| Formula | Symmetry | Case | Theory | Remark | Calculated lowest direct band-gap energy E_dir [eV] | measured |
|---|---|---|---|---|---|---|
| α-quartz silicon(IV) oxide | P3_221, #154 | - | TPSS | - | 6.477 | SiO2 (P42/mnm): optical gap = 8.75 eV (single crystal, 290 K, optical absorption threshold) |
| titanium(IV) oxide | P6_222, #180 | - | DFT (PBEsol) | - | 3.471 | TiO2 (anatase, I41/amd): smallest direct gap = 3.98 eV (experiment quoted from earlier work) |
| ordered BaZr0.5Ti0.5O3 | P4/mmm, #123 | -1.6% biaxial strain in the (100) plane | r2SCAN meta-GGA | - | 2.811 | - |
| C1 Mg3 Te1 | Pm-3m, #221 | +1.2% biaxial strain in the (001) plane | DFT (PBEsol) | - | 0.651 | - |
| 3C-aluminium nitride | - | +1.6% biaxial strain in the (001) plane, other dimensions held | GW (G0W0 from PBE) | - | 5.213 | AlN (F-43m): smallest direct gap = 5.93 eV (film, spectroscopic ellipsometry) |
| ordered ZnS0.4Se0.6 | I-4m2, #119 | +1.5% biaxial strain in the (100) plane | r2SCAN meta-GGA | - | 1.768 | ZnS0.4Se0.6 (alloy, F-43m): band gap = 2.83 eV (film, optical transmittance) |
| chalcopyrite AgGaS2 | I-42d | at 1 GPa | DFT (PBEsol) | - | 0.972 | AgGaS2 (I-42d) at ambient pressure: band gap = 2.73 eV |
| ordered In0.5Al1.5O3 | R3, #146 | - | GW (G0W0 from PBE) | - | 5.915 | - |
| Ge5Si3 | P3m1 | +1.6% uniaxial strain along [1-100], other dimensions held | GFN1-xTB (tight binding) | doubtful: the gap is so narrow that the bands may be crossed or inverted | 0.118 | - |
| ordered ZnSn0.5Ge0.5O3 | R3, #146 | - | HSE06@PBE | - | 2.872 | - |
| Na3NbO8 | I-42m | - | HSE06@PBE | - | 5.121 | - |
| ordered GaP0.25As0.75 | Pm, #6 | at 0.5 GPa | r2SCAN+D3(BJ) | - | 1.179 | GaP0.25As0.75 (alloy, F-43m): band gap = 1.72 eV (film, photoluminescence) |
| ZnO | P42/mnm | - | HSE06+D3(BJ) | - | 2.506 | ZnO (P63mc): band gap = 3.3 eV (298 K) |
| PSN | P4/mmm, #123 | - | DFT-LDA | - | 1.416 | Pb2ScNbO6 (alloy, Pm-3m): band gap = 3.2 eV (optical absorption edge) |
| hexagonal boron nitride | - | +2% uniaxial strain along [11-20], other dimensions held | DFT-LDA | - | 3.330 | BN (hexagonal (h-BN), P63/mmc): smallest direct gap = 6.45 eV (film, doped, 300 K, photocurrent excitation spectroscopy) |
| NaSb | P21/c | - | r2SCAN+rVV10 | - | 0.872 | band gap = 0.82 eV |
| Ga2PAs | Cm | - | GLLB-SC | - | 1.873 | GaP0.5As0.5 (alloy, F-43m): smallest direct gap = 2.04 eV (polycrystal, 1e+17 carriers per cm³, 300 K, electroreflectance) |
| I1 Mg1 S2 Sc1 | I-4m2, #119 | - | GW (G0W0 from PBE) | - | 3.983 | - |
| Al1 Ga2 P3 | P3m1, #156 | - | GW (G0W0 from PBE) | - | 2.513 | - |
| epsilon-iron monosilicide | P2_13, #198 | - | GW (G0W0 from PBE) | doubtful: the step to a band edge, which was taken from another method's bands, may not hold here | 0.211 | smallest direct gap = 0.08 eV (single crystal, 4.2 K, infrared reflectivity and THz spectroscopy) |
| orthorhombic lead hafnium oxide | Pbam, #55 | -0.5% uniaxial strain along [010] | HSE06@PBE | - | 3.773 | unstrained PbHfO3 (perovskite, Pbam): band gap = 3.4 eV (optical measurement) |
| ordered In0.25Sc0.25Al0.5N | Pmm2, #25 | on the lattice of InGaAl2N4 | DFT (PBE) | - | 1.406 | - |
| Hf1 O8 Si3 | Immm, #71 | on the lattice of GeSi3O8 | DFT-LDA | - | 3.635 | - |
| CaPbTi2O5S | Amm2 | - | r2SCAN meta-GGA | - | 2.160 | - |
| ordered Mg0.5Zn0.5O | R-3m, #166 | +2% uniaxial strain along [0001], other dimensions held | HSEsol | - | 3.827 | Mg0.5Zn0.5O (alloy, P63mc): band gap = 4.5 eV (film) |
| Cd1 Cl6 Cs2 Pb1 | P4/mmm, #123 | - | HSE06@PBE | - | 3.035 | - |
| Hf1 S4 Sn1 | P-3m1, #164 | at 1 GPa | PBE+D3(BJ) | - | 1.573 | - |
| sodium lanthanum disulfide | I4_1/amd, #141 | - | DFT (PBEsol) | - | 2.341 | - |
| ordered MoSe1.25S0.75 | Cm, #8 | - | DFT-LDA | - | 1.396 | - |
| ordered In0.5Ga0.5Se0.75Te0.25 | P3m1, #156 | -2.4% biaxial strain in the (0001) plane | PBE0@PBE | - | 2.109 | - |
| PbFCl-type PbFI | - | - | HSE06@PBE | - | 2.665 | - |
| MgCdSnGeO6 | R3 | +3% biaxial strain in the (0001) plane | GW (G0W0 from PBE) | - | 2.787 | - |